We ran DFT-HSE06 on monoclinic O9 Ta2 Zr2 (P2/m, No. 10) (temperature: 300, grain: 20) and found that its phonon thermal conductivity along c at 300 K from Boltzmann transport calculations with the HSE06 hybrid functional is 3.50 W/mK.
We ran DFT-HSE06 on tetragonal Al1 H1 Se1 (P4_2/mmc, No. 131) (temperature: 300, grain: 20) and found that its phonon thermal conductivity along c at 300 K from Boltzmann transport calculations with the HSE06 hybrid functional is 12.90 W/mK.
When SrLaAlSiO6 (F-43m) (temperature: 300) is calculated with DFT-HSE06, the phonon thermal conductivity along c at 300 K from Boltzmann transport calculations with the HSE06 hybrid functional is 12.38 W/mK.
When PbThMo10Re2Se6S10 (P-1) (temperature: 300) is calculated with DFT-HSE06, the phonon thermal conductivity along c at 300 K from Boltzmann transport calculations with the HSE06 hybrid functional is 0.65 W/mK.
We ran DFT-HSE06 on triclinic Ba1 O9 Si3 Tl1 Y1 (P-1, No. 2) (temperature: 300) and found that its phonon thermal conductivity along c at 300 K from Boltzmann transport calculations with the HSE06 hybrid functional is 1.20 W/mK.
When Al2TiO5 (Cmcm) is measured, the thermal conductivity is 2 W/(m K) (orthorhombic, ceramic, 293 K). We ran DFT-HSE06 on beta-Al2TiO5 (Cmcm) (temperature: 300) and found that its phonon thermal conductivity along c at 300 K from Boltzmann transport calculations with the HSE06 hybrid functional is 12.41 W/mK.
We ran DFT-HSE06 on monoclinic Be1 O3 Si1 (Cc, No. 9) (temperature: 300, grain: 20) and found that its phonon thermal conductivity along c at 300 K from Boltzmann transport calculations with the HSE06 hybrid functional is 28.79 W/mK.
When rhombohedral Al10 Mg1 O16 (R3m, No. 160) (temperature: 300, grain: 20) is calculated with DFT-HSE06, the phonon thermal conductivity along c at 300 K from Boltzmann transport calculations with the HSE06 hybrid functional is 24.74 W/mK.
We ran DFT-HSE06 on Zn4GeSiS4 (R3m) (temperature: 300) and found that its phonon thermal conductivity along c at 300 K from Boltzmann transport calculations with the HSE06 hybrid functional is 22.35 W/mK.
When KAl2GeAs (P3m1) (temperature: 300) is calculated with DFT-HSE06, the phonon thermal conductivity along c at 300 K from Boltzmann transport calculations with the HSE06 hybrid functional is 1.90 W/mK.
We ran DFT-HSE06 on Nd2PdPtO5 (Pm) (temperature: 300) and found that its phonon thermal conductivity along c at 300 K from Boltzmann transport calculations with the HSE06 hybrid functional is 6.33 W/mK.
We ran HSE06+D3 on hexagonal S1 Se1 W1 (P-6m2, No. 187) (temperature: 300) and found that its phonon thermal conductivity along c at 300 K from Boltzmann transport calculations with the HSE06 hybrid functional is 3.96 W/mK.
We ran DFT-HSE06 on PtSiS (P213) (temperature: 300) and found that its phonon thermal conductivity along c at 300 K from Boltzmann transport calculations with the HSE06 hybrid functional is 46.90 W/mK.
As measured, MoS2 (P63/mmc) has a thermal conductivity of 4.75 W/(m K) (along c, 295 K, time-domain thermoreflectance). We ran HSE06+D3 on molybdenite (MoS2) (P6_3/mmc, No. 194) (temperature: 300) and found that its phonon thermal conductivity along c at 300 K from Boltzmann transport calculations with the HSE06 hybrid functional is 7.86 W/mK.
We ran DFT-HSE06 on trigonal Be7 Mg1 O8 (P3m1, No. 156) (temperature: 300, grain: 20) and found that its phonon thermal conductivity along c at 300 K from Boltzmann transport calculations with the HSE06 hybrid functional is 28.81 W/mK.
We ran DFT-HSE06 on BaCd2Sb2 (Pnma) (temperature: 300) and found that its phonon thermal conductivity along c at 300 K from Boltzmann transport calculations with the HSE06 hybrid functional is 0.46 W/mK.
We ran DFT-HSE06 on monoclinic B2 Be1 O4 (Pc, No. 7) (temperature: 300, grain: 20) and found that its phonon thermal conductivity along c at 300 K from Boltzmann transport calculations with the HSE06 hybrid functional is 159.45 W/mK.
When orthorhombic B2 Cu2 Pt4 S10 Si1 (P222_1, No. 17) (temperature: 300) is calculated with DFT-HSE06, the phonon thermal conductivity along c at 300 K from Boltzmann transport calculations with the HSE06 hybrid functional is 17.49 W/mK.
When trigonal Ag2 Ir1 Rh1 S4 (P-3m1, No. 164) (temperature: 300) is calculated with DFT-HSE06, the phonon thermal conductivity along c at 300 K from Boltzmann transport calculations with the HSE06 hybrid functional is 20.46 W/mK.
When Na2LiTaNb2O6 (R3m) (temperature: 300) is calculated with DFT-HSE06, the phonon thermal conductivity along c at 300 K from Boltzmann transport calculations with the HSE06 hybrid functional is 1.85 W/mK.
Measurements on CuAlO2 (R-3m) find a thermal conductivity of 3.5 W/(m K) (delafossite, 298 K, bulk material). When delafossite CuAlO2 (R-3m, No. 166) (temperature: 300) is calculated with DFT-HSE06, the phonon thermal conductivity along c at 300 K from Boltzmann transport calculations with the HSE06 hybrid functional is 76.83 W/mK and the HSE06 isotope effect P = κ_pure/κ_nat − 1 on the lattice thermal conductivity at 300 K is 1.8 %.
Measurements on LuVO4 (I41/amd) find a thermal conductivity of 9.77 W/(m K) (zircon type, along c). We ran DFT-HSE06 on zircon-type LuVO4 (temperature: 300) and found that its phonon thermal conductivity along c at 300 K from Boltzmann transport calculations with the HSE06 hybrid functional is 7.26 W/mK.
When trigonal Mg3 O8 Zn5 (P3m1, No. 156) (temperature: 300) is calculated with DFT-HSE06, the phonon thermal conductivity along c at 300 K from Boltzmann transport calculations with the HSE06 hybrid functional is 16.72 W/mK.
Experiment gives MgAl2O4 (Fd-3m) a thermal conductivity of 15 W/(m K) (ceramic). When normal spinel MgAl2O4 (temperature: 300) is calculated with DFT-HSE06, the phonon thermal conductivity along c at 300 K from Boltzmann transport calculations with the HSE06 hybrid functional is 36.16 W/mK.
We ran DFT-HSE06 on cubic Ac1 Al1 O3 (Pm-3m, No. 221) (temperature: 300) and found that its phonon thermal conductivity along c at 300 K from Boltzmann transport calculations with the HSE06 hybrid functional is 15.09 W/mK.
We ran DFT-HSE06 on orthorhombic Mg1 O8 Sb2 Ti1 (Cmm2, No. 35) (temperature: 300, grain: 20) and found that its phonon thermal conductivity along c at 300 K from Boltzmann transport calculations with the HSE06 hybrid functional is 18.55 W/mK.
Experiment gives ZnGeAs2 (I-42d) a thermal conductivity of 0.11 W/(cm K) (300 K). We ran DFT-HSE06 on chalcopyrite ZnGeAs2 (I-42d) (temperature: 300) and found that its phonon thermal conductivity along c at 300 K from Boltzmann transport calculations with the HSE06 hybrid functional is 20.01 W/mK.
When K4Tl4Al6Si6O24ClF (P23) (temperature: 300) is calculated with DFT-HSE06, the phonon thermal conductivity along c at 300 K from Boltzmann transport calculations with the HSE06 hybrid functional is 1.38 W/mK.
When CaMgSn3O8 (P63mc) (temperature: 300) is calculated with DFT-HSE06, the phonon thermal conductivity along c at 300 K from Boltzmann transport calculations with the HSE06 hybrid functional is 6.29 W/mK and the HSE06 isotope effect P = κ_pure/κ_nat − 1 on the lattice thermal conductivity at 300 K is 2.0 %.
When monoclinic Al1 N3 Si1 Zn1 (Cm, No. 8) (temperature: 300, grain: 20) is calculated with DFT-HSE06, the phonon thermal conductivity along c at 300 K from Boltzmann transport calculations with the HSE06 hybrid functional is 58.23 W/mK.
We ran DFT-HSE06 on rhombohedral B2 Co1 O6 Sc1 (R-3, No. 148) (temperature: 300) and found that its phonon thermal conductivity along c at 300 K from Boltzmann transport calculations with the HSE06 hybrid functional is 20.91 W/mK.
When trigonal Al2 As3 Ga1 (P3m1, No. 156) (temperature: 300) is calculated with DFT-HSE06, the phonon thermal conductivity along c at 300 K from Boltzmann transport calculations with the HSE06 hybrid functional is 37.71 W/mK.